Calculated properties

Formula; Space group; System; measured; Theory; Remark; Result
rock-salt ScS; Fm-3m; (110) surface, 3.6 Å film; -; PBEsol; -; surface energy per unit area 1.2 J m⁻²
In2AlAs2Sb; #156; Cd-on-In substitution (Cd_{In}) (next to 3 As and 1 Sb), 25% Cd substitution; -; PBE+D3(BJ); -; calculated E_gap (HOMO-LUMO) 0.000 eV
BeZn5; R32; -; -; PBEsol; -; "out-of-plane (c-axis) ρλ product 6.330 10⁻¹⁶ Ω m²; ΔE_mix vs. P63/mmc Be and P63/mmc Zn 81.69 meV atom⁻¹"
AlBNP; P3m1; (11-20) surface, 6.3 Å film; -; PBEsol; -; calculated band-gap energy 1.8 eV
Ga3As2Sb; #119; (100) facet, film thickness 8.2 Å; -; PBE; -; ionization energy 4.6 eV
InAl2N3; #36; (110) facet, film thickness 14.7 Å; -; PBE0@PBE; -; calculated band-gap energy 3.5 eV
InAlP2; #31; (100) facet, film thickness 8.0 Å; -; PBEsol; -; E_vac − E_CBM 3.8 eV
wurtzite magnesium oxide; #186; (11-20) facet, film thickness 16.5 Å; MgO (Fm-3m): mean surface energy = 1 J/m² (298 K, in vacuum or inert gas); PET-OMat-S (machine-learned potential); -; surface energy per unit area 1.4 J m⁻²
ScAlCS; Pmm2; neutral Sc vacancy, 32-atom cell, from the pure elements; -; PET-OMat-S (machine-learned potential); -; E_f 5.8 eV
MgH2O2; -; sheet; -; PBE; -; E_vac − E_CBM 0.3 eV
Ba4Y2ScInSe10; #8; -; -; LDA; doubtful: it includes the strain energy of another functional's geometry; mixing energy relative to Ba2YInSe5 and Ba2YScSe5 in the Cmc21 structure 3.555 meV atom⁻¹
PbSb2O6-type strontium metaantimonate; #162; (11-20) facet, film thickness 8.0 Å; bulk SrSb2O6 (P-31m): band gap = 5.0 eV (powder, optical); PBE; -; calculated band-gap energy 1.9 eV
VNbC2; P-6m2; -; -; RPBE; doubtful: it includes the strain energy of another functional's geometry; ΔH_f -0.1 eV/atom
Zr2NbCN2; #44; -; -; PBEsol+SOC; -; electronic DOS in a window of about ±0.4 eV centered on the Fermi energy 0.335 states/eV per atom
SnPb3S2Se2; -; nanosheet; -; PBE; doubtful; ionization energy 4.4 eV
In4AlGa3Se4Te4; -; nanosheet; -; PBE0@PBE; doubtful; ionization energy 5.8 eV
W2SSe3; #12; -; -; LDA; -; calculated band-gap energy 0.9 eV
Y2Sc2InN5; #12; -; -; LDA; -; electron band mass 0.34 m0
GaAl3O6; #146; neutral Al on the Ga site (Al_{Ga}), 40-atom cell, μ_i = μ_i(pure element); -; LDA; -; E_f -3.1 eV
MgBeZn2S4; R3m; neutral Mg vacancy, 32-atom cell; -; PBEsol; doubtful: the moment doesn't fit the electron count, so bands are partly filled on this k-mesh; "total spin magnetic moment of the cell 0.800 Bohr magnetons; max. atomic spin moment m_s 0.143 Bohr magnetons"
akimotoite (MgSiO3); R-3; (0001) surface, 13.7 Å film; -; PBE; -; surface energy per unit area 1.0 J m⁻²
LuAuGe; P63mc; (11-20) surface, 8.7 Å film; -; PBE; doubtful: it includes the strain energy of another functional's geometry; surface energy per unit area 1.3 J m⁻²
B1 potassium fluoride; -; (001) facet, film thickness 10.8 Å; -; PBEsol; -; E_vac − E_CBM 0.7 eV
Mg3ZnO4; #25; Li-on-Zn substitution (Li_{Zn}), biaxial strain: +0.75%, strain plane: (010) ({0001} in the hexagonal basis), doping level: 1 in 4; -; r2SCAN; doubtful; "total spin magnetic moment of the cell 0.481 Bohr magnetons; max. atomic spin moment m_s 0.089 Bohr magnetons"
Ta3NbSe8; -; nanosheet; -; rSCAN; doubtful: it includes the strain energy of another functional's geometry; mixing energy relative to isostructural TaSe2 and NbSe2 sheets -3.698 meV atom⁻¹
CoNiSi4; #141; (110) facet, film thickness 5.7 Å; -; PBE; -; electronic DOS in a window of about ±0.2 eV centered on the Fermi energy 0.590 states/eV per atom
Ni8GeSi3; #6; Zn-on-Ni substitution (Zn_{Ni}) (site 5 of 8), 1 out of 16; -; PBEsol; -; substitution energy E_sub 1.3 eV
IrNiSi2; #31; -; -; PBE; -; "a 3.477 Å; length of lattice vector b 5.265 Å; lattice parameter c 5.915 Å"
CsMn2P2; #139; (101) facet, film thickness 10.9 Å; -; revPBE; doubtful: it includes the strain energy of another functional's geometry; surface energy per unit area 0.7 J m⁻²
Mo2CSi; #31; (100) facet, film thickness 6.0 Å; -; LDA; -; work function 4.8 eV
hexagonal Na3Sb; P63/mmc; (0001) surface, 4.8 Å film; -; r2SCAN; -; "mean distance to the closest neighbouring atom 3.042 Å; vertical distance between the film's topmost and bottommost nuclei 3.011 Å; closest atom–atom distance 3.012 Å"
Zn5Se4Te; R3m; (11-20) surface, 4.0 Å film; -; LDA; -; ionization energy 5.8 eV